Mo8Pd (space group I4/mmm)
functional: r2SCAN
mass density: 10.30 g/cm^3
mean NN distance: 2.684 Å
unit cell dimension a: 9.427 Å
lattice constant c: 3.170 Å
average distance from the Mo site to its first coordination shell: 2.836 Å

Hf2N4VZr (space group P4mm)
functional: PBEsol
remark: not the ground state
mass density: 10.51 g/cm^3
mean NN distance: 2.154 Å
unit cell dimension a: 3.144 Å
lattice constant c: 8.872 Å
⟨d⟩ from the V site to its 6 NNs: 2.206 Å

Mg3Nb2O8 (space group R-3m)
functional: r2SCAN
mass density: 4.133 g/cm^3
mean NN distance: 1.907 Å
unit cell dimension a: 6.089 Å
lattice constant c: 14.52 Å
mean nearest-neighbour (NN) distance of niobium for a coordination number of 4: 1.859 Å

InLu3S (space group Pm-3m)
functional: r2SCAN
mass density: 8.994 g/cm^3
mean NN distance: 2.700 Å
unit cell dimension a: 4.987 Å
⟨d⟩ from the Lu site to its 2 NNs: 2.493 Å

AsCoPd (space group F-43m)
functional: r2SCAN
remark: doubtful: a missing or small moment may come from starting with too little spin, or none
mass density: 9.015 g/cm^3
mean NN distance: 2.431 Å
unit cell dimension a: 5.615 Å
⟨d⟩ from the Co site to its 4 NNs: 2.431 Å

BeHMgP (space group P3m1)
functional: r2SCAN
mass density: 2.245 g/cm^3
mean NN distance: 1.807 Å
unit cell dimension a: 3.572 Å
lattice constant c: 4.371 Å
⟨d⟩ from the Mg site to its 3 NNs: 2.146 Å

AgHf2In (space group P4/mmm)
functional: r2SCAN
mass density: 11.87 g/cm^3
mean NN distance: 3.010 Å
unit cell dimension a: 3.099 Å
lattice constant c: 8.440 Å
⟨d⟩ from the Ag site to its 12 NNs: 3.020 Å

Ta2V3 (space group Fmmm)
functional: r2SCAN
mass density: 11.20 g/cm^3
mean NN distance: 2.555 Å
unit cell dimension a: 3.173 Å
b-axis length: 4.544 Å
lattice constant c: 21.17 Å
⟨d⟩ from the V site to its 8 NNs: 2.655 Å

CaScSe2 (space group R-3m)
functional: r2SCAN
mass density: 4.425 g/cm^3
mean NN distance: 2.803 Å
unit cell dimension a: 3.982 Å
lattice constant c: 19.92 Å
⟨d⟩ from the Sc site to its 6 NNs: 2.769 Å

Al2As4Sr3 (space group C2/c)
functional: r2SCAN
mass density: 4.213 g/cm^3
mean NN distance: 2.679 Å
unit cell dimension a: 13.55 Å
b-axis length: 10.47 Å
lattice constant c: 6.852 Å
interaxial angle β in the conventional cell: 90.65 deg
lab value: density = 4.259 g/cm³ (monoclinic, 200 K, from X-ray cell)

KLiMoO4 (space group I-4)
functional: r2SCAN
mass density: 2.593 g/cm^3
mean NN distance: 1.936 Å
unit cell dimension a: 5.658 Å
lattice constant c: 8.243 Å
⟨d⟩ from the K site to its 4 NNs: 2.743 Å

O6ScSn2Ta (space group Amm2)
functional: r2SCAN
mass density: 6.680 g/cm^3
mean NN distance: 1.993 Å
unit cell dimension a: 8.012 Å
b-axis length: 5.867 Å
lattice constant c: 5.916 Å
⟨d⟩ from the Sn site to its 3 NNs: 2.250 Å

AgCu7 (space group Fm-3m)
functional: r2SCAN
mass density: 9.375 g/cm^3
mean NN distance: 2.587 Å
unit cell dimension a: 7.316 Å
⟨d⟩ from the Cu site to its 12 NNs: 2.587 Å

O4Ra3Sr (space group Cmmm)
functional: r2SCAN
mass density: 7.859 g/cm^3
mean NN distance: 2.750 Å
unit cell dimension a: 7.930 Å
b-axis length: 11.19 Å
lattice constant c: 3.953 Å
⟨d⟩ from the O site to its 6 NNs: 2.800 Å

HgMg2Se2Te2Zn (space group Pmm2)
functional: r2SCAN
mass density: 5.151 g/cm^3
mean NN distance: 2.598 Å
unit cell dimension a: 4.353 Å
b-axis length: 8.799 Å
lattice constant c: 6.125 Å
mean nearest-neighbour (NN) distance of tellurium for a coordination number of 4: 2.742 Å

As4BaH4Sr3 (space group Imm2)
functional: r2SCAN
mass density: 3.942 g/cm^3
mean NN distance: 1.893 Å
unit cell dimension a: 6.447 Å
b-axis length: 13.04 Å
lattice constant c: 7.052 Å
average distance from the As site to its first coordination shell: 1.522 Å

TiB (space group Pnma)
functional: r2SCAN
mass density: 4.599 g/cm^3
mean NN distance: 2.080 Å
unit cell dimension a: 6.104 Å
b-axis length: 3.047 Å
lattice constant c: 4.556 Å
⟨d⟩ from the Ti site to its 7 NNs: 2.383 Å
lab value: density = 4.565 g/cm³ (X-ray density), a = 6.12, b = 3.06, c = 4.56 Å (diffraction, on the paper's own axes)

CdMg3O4 (space group P4/mmm)
functional: r2SCAN
mass density: 4.919 g/cm^3
mean NN distance: 2.087 Å
unit cell dimension a: 3.104 Å
lattice constant c: 8.734 Å
⟨d⟩ from the Cd site to its 6 NNs: 2.242 Å

cubic NNi4, (001) biaxial strain, ε = -2.4%
functional: r2SCAN
mass density: 8.473 g/cm^3
mean NN distance: 1.966 Å
shortest center-to-vertex distance in the Ni coordination polyhedron: 1.801 Å
longest Ni–neighbour distance in the first coordination sphere: 2.603 Å
strain component in the direction normal to (001): 1.788 %

AgH2K (space group C2/m)
functional: PBEsol
mass density: 3.295 g/cm^3
mean NN distance: 2.113 Å
unit cell dimension a: 11.32 Å
b-axis length: 5.214 Å
lattice constant c: 5.726 Å
interaxial angle β in the conventional cell: 117.3 deg

Ti2Cu2InGa (space group P-6m2)
functional: r2SCAN
mass density: 7.302 g/cm^3
mean NN distance: 2.584 Å
unit cell dimension a: 4.318 Å
lattice constant c: 5.738 Å
⟨d⟩ from the Cu site to its 11 NNs: 2.771 Å

MgCd3O4 (space group P-43m), +0.75% uniaxial strain along [110]
functional: HSE06
mass density: 5.854 g/cm^3
mean NN distance: 2.066 Å
shortest center-to-vertex distance in the O coordination polyhedron: 1.988 Å
longest O–neighbour distance in the first coordination sphere: 2.197 Å
average strain perpendicular to the loading direction: -0.293 %

GaY3 (space group Pm-3m)
functional: PBEsol
mass density: 5.514 g/cm^3
mean NN distance: 3.296 Å
unit cell dimension a: 4.662 Å
⟨d⟩ from the Ga site to its 12 NNs: 3.296 Å

MoSe3Te3Zr2 (space group Cm)
functional: r2SCAN+rVV10
remark: not the ground state
mass density: 6.070 g/cm^3
mean NN distance: 2.691 Å
unit cell dimension a: 14.55 Å
b-axis length: 3.830 Å
lattice constant c: 9.358 Å
interaxial angle β in the conventional cell: 109.6 deg

CGaMo2 MAX phase
functional: r2SCAN
mass density: 8.582 g/cm^3
mean NN distance: 2.273 Å
unit cell dimension a: 3.056 Å
lattice constant c: 13.09 Å
⟨d⟩ from the Mo site to its 3 NNs: 2.114 Å
lab value: density = 8.79 g/cm³ (theoretical density from lattice parameters), a = 3.01, c = 13.18 Å (MAX phase)

Al4AsInPSb3 (space group Cm)
functional: HSE06
mass density: 4.284 g/cm^3
mean NN distance: 2.536 Å
unit cell dimension a: 13.99 Å
b-axis length: 4.241 Å
lattice constant c: 10.40 Å
interaxial angle β in the conventional cell: 119.4 deg

Pt4Hg (space group R-3m)
functional: r2SCAN
mass density: 20.14 g/cm^3
mean NN distance: 2.789 Å
unit cell dimension a: 2.857 Å
lattice constant c: 34.31 Å
⟨d⟩ from the Hg site to its 12 NNs: 2.873 Å

AlGaInSb4Y (space group Pm)
functional: r2SCAN
mass density: 4.847 g/cm^3
mean NN distance: 2.730 Å
unit cell dimension a: 6.465 Å
b-axis length: 4.502 Å
lattice constant c: 9.270 Å
interaxial angle β in the conventional cell: 90.31 deg

InAl3NSb3 (space group R3m)
functional: r2SCAN
mass density: 4.651 g/cm^3
mean NN distance: 2.406 Å
unit cell dimension a: 4.178 Å
lattice constant c: 40.74 Å
⟨d⟩ from the N site to its 4 NNs: 2.315 Å

AlCuNiZr (space group F-43m), (001) biaxial strain, ε = +0.75%
functional: r2SCAN
mass density: 6.862 g/cm^3
mean NN distance: 2.664 Å
shortest center-to-vertex distance in the Cu coordination polyhedron: 2.664 Å
longest Cu–neighbour distance in the first coordination sphere: 2.664 Å
strain component in the direction normal to (001): -0.906 %

MoTa6W3 (space group Amm2)
functional: r2SCAN
mass density: 16.93 g/cm^3
mean NN distance: 2.772 Å
unit cell dimension a: 4.581 Å
b-axis length: 4.587 Å
lattice constant c: 16.18 Å
average distance from the Ta site to its first coordination shell: 2.960 Å

Ga3P4Sb (space group P3m1)
functional: r2SCAN
mass density: 4.154 g/cm^3
mean NN distance: 2.391 Å
unit cell dimension a: 3.855 Å
lattice constant c: 14.13 Å
⟨d⟩ from the Sb site to its 4 NNs: 2.770 Å